{"formula": "orthorhombic lanthanum scandate", "case": "start: r²SCAN", "xc": "GW (G0W0 from r2SCAN)", "calculated energy band gap [eV]": 6.99, "measured": "band gap 6.0 eV (onset of optical conductivity)"}
{"formula": "Zn2Ge2AsP3", "sg": "C2", "xc": "r2SCAN", "calculated energy band gap [eV]": 1.34}
{"formula": "Be15MnS16", "sg": "I-43m", "xc": "r2SCAN", "calculated energy band gap [eV]": 2.73}
{"formula": "Bi16Sc15ZrS48", "sg": "R3", "xc": "r2SCAN", "calculated energy band gap [eV]": 0.09}
{"formula": "SrCaLaSbO6", "sg": "P-1", "xc": "HSE06", "calculated energy band gap [eV]": 5.35}
{"formula": "Hf5Co2Te2", "sg": "Cmcm", "xc": "r2SCAN+rVV10", "calculated energy band gap [eV]": 0.00}
{"formula": "Mg3Al14O24", "sg": "Cm", "xc": "DD-r2SCANH", "calculated energy band gap [eV]": 8.59}
{"formula": "thortveitite-type Sc2Ge2O7", "sg": "C2/m", "xc": "HSE06", "calculated energy band gap [eV]": 6.34}
{"formula": "Ba2LuSbO6", "sg": "Fm-3m", "xc": "HSE06", "calculated energy band gap [eV]": 5.50}
{"formula": "KCaSb", "sg": "P4/nmm", "xc": "HSE06", "calculated energy band gap [eV]": 2.17}
{"formula": "La6Ga11TaO28", "sg": "C2", "xc": "HSE06", "calculated energy band gap [eV]": 5.37}
{"formula": "Mg16Cr7PN24", "sg": "Pm", "xc": "HSE06", "calculated energy band gap [eV]": 1.82}
{"formula": "Cd2In2O5", "sg": "R3m", "case": "start: HSE06", "xc": "GW (G0W0 from HSE06)", "calculated energy band gap [eV]": 2.23}
{"formula": "GeAsSe", "sg": "Pnna", "xc": "HSE06", "calculated energy band gap [eV]": 2.30}
{"formula": "LiScSiO4", "sg": "Pnma", "xc": "TASK", "calculated energy band gap [eV]": 6.09}
{"formula": "ordered Mg0.75Cd0.25S", "sg": "P-4m2", "xc": "DD-r2SCANH with spin-orbit coupling", "calculated energy band gap [eV]": 4.63}
{"formula": "CaLu2O4", "sg": "Cmcm", "xc": "HSE06", "calculated energy band gap [eV]": 4.76}
{"formula": "orthorhombic dicalcium stannide", "xc": "r2SCAN", "calculated energy band gap [eV]": 0.32, "measured": "band gap 0.9 eV (298 K, from conductivity slope or optical absorption edge, not stated which)"}
{"formula": "Sr3Sc4O9", "sg": "R3", "xc": "DD-RSH-CAM with spin-orbit coupling", "calculated energy band gap [eV]": 6.26}
{"formula": "Heusler Co2MnSi", "sg": "Fm-3m", "xc": "r2SCAN", "calculated energy band gap [eV]": 0.00, "measured": "band gap 0 eV (full-Heusler, metallic, no gap)"}
{"formula": "ordered AlSb0.25As0.75", "sg": "P-43m", "xc": "DD-r2SCANH with spin-orbit coupling", "calculated energy band gap [eV]": 1.44}
{"formula": "Ag5SbS4", "sg": "Cmc21", "xc": "r2SCAN+rVV10", "calculated energy band gap [eV]": 1.04, "measured": "band gap 1.62 eV (stephanite, powder, diffuse reflectance spectroscopy)"}
{"formula": "monoclinic tridymite (silica)", "sg": "Cc", "xc": "HSE06", "calculated energy band gap [eV]": 7.52, "measured": "SiO2 (quartz, P3121): band gap 9.0 eV (approximate)"}
{"formula": "Ag2CuSbS4", "sg": "I-42m", "xc": "r2SCANh", "calculated energy band gap [eV]": 0.74}
{"formula": "SrBiS2F", "sg": "P4/nmm", "xc": "HSE06+D3", "calculated energy band gap [eV]": 1.16, "measured": "band gap 1.07 eV (tetragonal layered, powder, optical absorption)"}
{"formula": "AlTi8Nb8Sb7O48", "sg": "P1", "xc": "r2SCANh", "calculated energy band gap [eV]": 3.33}
{"formula": "SrNi4O8", "sg": "R-3m", "xc": "HSE06", "calculated energy band gap [eV]": 1.58}
{"formula": "beta-calcium tetraborate", "xc": "HSE06", "calculated energy band gap [eV]": 8.59}
{"formula": "CaTiGeO5", "sg": "C2/c", "xc": "HSE06", "calculated energy band gap [eV]": 4.52}
{"formula": "KAlO2", "sg": "I-42d", "xc": "DD-RSH-CAM", "calculated energy band gap [eV]": 8.40}
{"formula": "ScP3O9", "sg": "Cc", "xc": "HSE06", "calculated energy band gap [eV]": 7.34}
{"formula": "AlGeTe", "sg": "R-3m", "xc": "evGW0", "calculated energy band gap [eV]": 1.46}